Calculated properties

Compound & Space group & Theory & Bulk modulus [GPa] & measured \\
\hline
SrGdMnRhO6 & P21 & r²SCAN+U & 179 & - \\
spinel MgFe$_{2}$O$_{4}$ & - & r²SCAN+U & 174 & bulk modulus 182 GPa (inverse spinel, powder) \\
LiMnNiGe & F-43m & DFT-r2SCAN & 117 & - \\
SrMgH$_{4}$ & Cmc2$_{1}$ & DFT-r2SCAN & 41 & - \\